Computed values

[r2SCAN] Mg3Ba2GeSb2 [P6_3/mmc], gap: HSE06, wavelength: 589, thickness: 50: calculated E_P at the smallest direct gap = 1.72 eV
[PBEsol] In2Mg2Li [Cmcm]: density ρ = 4.46 g cm⁻³, density of states at the Fermi level = 0.30 per eV per atom
[r2SCAN] SnRu2Li [Fm-3m]: atomic volume = 14.7 Å3/atom
[HSE06] BiSBr [P3m1]: calculated minimum direct band gap = 2.40 eV; vs experimental value: BiSBr (Pnma): smallest direct gap 1.97 eV (nanostructure, diffuse reflectance)
[r2SCAN] wolframite TaInO4: formation energy = -2.63 eV per atom
[PBEsol] ordered LiMg0.5Zn0.5 [F-43m]: calculated band gap E_g = 0.00 eV
[r²SCAN+rVV10] NiK2Te4 [I4/m]: density ρ = 4.41 g cm⁻³, E_compound − E_competing phases = 94 meV atom⁻¹, E_coh = 2.99 eV per atom
[HSE06] Sc2Au2BaO5 [P4/mmm]: calculated band gap E_g = 0.00 eV